Calculated properties

* rhombohedral Nb-Ir compound Nb7Ir in R-3m, No. 166: optPBE-vdW density of states within about 0.4 eV of the Fermi level 0.848 states/eV per atom
* tetragonal CuHg2GaTe4 (copper mercury gallium telluride) in I-4, No. 82: r2SCAN meta-GGA bulk modulus 47 GPa
* rhombohedral Ba2CoB2O6 in R-3m, No. 166: DFT (PBEsol) density of states within about 0.4 eV of the Fermi level 0.337 states/eV per atom, spin polarisation near the Fermi level -99.84 %, largest spin moment on one atom 2.574 μB
* C14H4S12 in P-1: r2SCAN+D3(BJ) lattice constant a 6.166 Å, lattice constant b 6.379 Å, lattice constant c 12.16 Å, density 2.036 g/cm³, mean distance to the nearest neighbour 1.437 Å
* TaRh in P4/mmm: DFT (PBEsol) bulk modulus 260 GPa
* tetragonal La-Mn-In compound LaMnIn5 in P4/mmm, No. 123, ε_biax = +1% in the (100) plane: DFT (PBEsol) volume 24.0 Å³/atom
* D022 Pd3In, ε_biax = -2% in the (001) plane: r2SCAN meta-GGA lattice constant a 4.044 Å, lattice constant c 7.778 Å, density 11.33 g/cm³, mean distance to the nearest neighbour 2.805 Å, shortest distance from Pd to its first shell of neighbours 2.805 Å, longest distance from Pd to its first shell of neighbours 2.859 Å [lab value: unstrained Pd3In (I4/mmm): a = 4.1, c = 7.476 Å]
* orthorhombic Cu3AsSe4 in Pmn21, No. 31, using the Cu3AsS4 cell parameters: vdW-DF3-opt2 density of states within about 0.4 eV of the Fermi level 0.357 states/eV per atom
* triclinic Ag4Zn2SnSiO8 in P1, No. 1, ε_biax = -1.6% in the (100) plane: GW (G0W0@r2SCAN) calculated band gap 1.48 eV
* monoclinic Ga2Se3S2 in Cm, No. 8: HSE06 hybrid DFT elastic Debye temperature 238.6 K
* orthorhombic CsY2F7 (cesium yttrium fluoride) in Cmmm, No. 65: SevenNet-l3i5 (machine-learned potential) shear modulus (Hill average) 28.18 GPa, Young's modulus (Hill average) 72.89 GPa, Poisson's ratio (Hill average) 0.293, longitudinal speed of sound in a polycrystal 4.910 km/s, transverse speed of sound in a polycrystal 2.656 km/s, elastic Debye temperature 334.0 K
* tetragonal Pd5PbAs (palladium lead arsenide) in P4/mmm, No. 123, ε_biax = -1.6% in the (001) plane: r2SCAN meta-GGA volume 16.6 Å³/atom
* CdSnCl6 in R-3: DFT (PBEsol) extinction coefficient at 193 nm 0.908
* rhombohedral CdB2GeO6 in R-3, No. 148: HSE06 hybrid DFT calculated band gap 5.41 eV
* SrNbPO2 in P4/mmm: DFT (PBEsol) density of states within about 0.2 eV of the Fermi level 0.116 states/eV per atom
* tetragonal SrPbSn2O6 (strontium lead tin oxide) in I-42m, No. 121, ε_biax = +3% in the (100) plane: HSE06 hybrid DFT calculated band gap 2.59 eV